Calculated properties

## W₃MoSe₈ (Imm2), ε_biax = +0.8% in the (010) plane
MACE-MPA-0+D3(BJ) (machine-learned potential) results
volume: 21 Å³ per atom

## CaIn₂Se₄ (I4̄)
DFT (PBEsol) results
energy of formation: -0.9 eV per atom

## Ti3C2Si (P63/mmc), -0.8% biaxial strain in the (0001) plane
DFT (PBEsol) results
volume: 12 Å³ per atom
experiment: unstrained Ti3C2Si (P63/mmc): volume = 11.89 Å³/atom (diffraction)

## PtAs₂ (P3̄m1)
PBE+D3(BJ) results
volume: 18 Å³ per atom
experiment: PtAs2 (Pa-3): volume = 17.70 Å³/atom (diffraction)